Task: estimate the DFT-r2SCAN result for GaP.
Answer: cell volume per atom 20.6 Å³/atom
Experimentally, GaP (F-43m) has a volume of 20.24 Å³/atom (diffraction).

Task: estimate the DFT-PBE result for W2AuAl5 (P4/mmm).
Answer: lattice parameter a 3.891 angstrom, length of lattice vector c 8.283 angstrom, crystallographic density Dx 9.264 g/cc, mean nearest-neighbour distance 2.751 angstrom, min. Al–1NN distance 2.751 angstrom and maximum distance from Al to its first-shell neighbors 2.871 angstrom

Task: estimate the DFT-PBEsol result for InScO3 (R-3c).
Answer: hole eff. mass (directional harmonic avg.) 0.746 m_e

Task: estimate the AM05 result for Co4HfZrSi4 (Cmmm) (-1.5% uniaxial strain along [010]).
Answer: density of states N(E) averaged over approximately EF ± 0.2 eV 0.565 states/eV per atom